With DFT-LDA, we obtain for InZnF<sub>6</sub> (R-3) (-1.2% uniaxial strain along [0001]) an electronic density of states near the Fermi level (within about 0.2 eV) of 1.313 states/eV per atom. With DFT (r2SCAN), we obtain for Pt<sub>2</sub>Co (I4/mmm) (+2% biaxial strain in the (001) plane) an electronic density of states near the Fermi level (within about 0.2 eV) of 0.715 states/eV per atom, an average v<sub>F</sub> of 5.018 10⁵ m/s, a DOS spin polarization near E<sub>F</sub> of -52.89 % and a maximum atom-resolved spin moment of 2.210 μ_B. Calculations on ordered W<sub>0.5</sub>Mo<sub>0.5</sub> (Cmme) with DFT (r2SCAN) yield an electronic density of states near the Fermi level (within about 0.2 eV) of 0.488 states/eV per atom and an average v<sub>F</sub> of 7.488 10⁵ m/s. Calculations on ScMg<sub>2</sub>As<sub>2</sub> (P-3m1) (-2% biaxial strain in the (10-10) plane) with rVV10 yield an electronic density of states near the Fermi level (within about 0.2 eV) of 0.487 states/eV per atom, an energy relative to the unstrained structure of 5.465 meV atom⁻¹ and a ⟨σ<sub>∥</sub>⟩ (tension positive) of -2.096 GPa. Calculations on Al<sub>3</sub>CuAg (Imm2) (on the lattice of NiCuAl3) with WC yield an electronic density of states near the Fermi level (within about 0.2 eV) of 0.365 states/eV per atom. Calculations on D03 Fe<sub>3</sub>Ge (spins ferromagnetic) with DFT-LDA yield an electronic density of states near the Fermi level (within about 0.2 eV) of 0.795 states/eV per atom, an average v<sub>F</sub> of 2.691 10⁵ m/s, a DOS spin polarization near E<sub>F</sub> of -22.07 % and a maximum atom-resolved spin moment of 2.547 μ_B. Experimentally, Fe3Ge (Pm-3m) has an ordered moment of 2.2 μB (for Fe, by magnetisation measurements). With DFT (PBEsol), we obtain for Ni<sub>3</sub>Sb<sub>2</sub> (Ibam) (+2% biaxial strain in the (001) plane) an electronic density of states near the Fermi level (within about 0.2 eV) of 0.461 states/eV per atom, an energy relative to the unstrained structure of 7.471 meV atom⁻¹ and a ⟨σ<sub>∥</sub>⟩ (tension positive) of 3.704 GPa. Calculations on CoFe<sub>4</sub>Hf (F-43m) with hybrid DFT (HSE06) yield an electronic density of states near the Fermi level (within about 0.2 eV) of 0.447 states/eV per atom, a DOS spin polarization near E<sub>F</sub> of -12.62 % and a maximum atom-resolved spin moment of 3.017 μ_B. With DFT (r2SCAN), we obtain for Au<sub>3</sub>Ag<sub>3</sub>O<sub>4</sub> (R-3m) an electronic density of states near the Fermi level (within about 0.2 eV) of 0.695 states/eV per atom. With OFR2, we obtain for ZnAl<sub>5</sub>Y<sub>4</sub> (Amm2) (+1% uniaxial strain along [100], other dimensions held) an electronic density of states near the Fermi level (within about 0.2 eV) of 0.777 states/eV per atom. Calculations on Ta<sub>2</sub>Cr<sub>2</sub>C<sub>3</sub> (C2/m) with HSE03 yield an electronic density of states near the Fermi level (within about 0.2 eV) of 0.322 states/eV per atom. Calculations on GePtS<sub>2</sub>Te<sub>2</sub> (P-3m1) (on the lattice of GeSnS2Te2) with BEEF-vdW yield an electronic density of states near the Fermi level (within about 0.2 eV) of 0.370 states/eV per atom.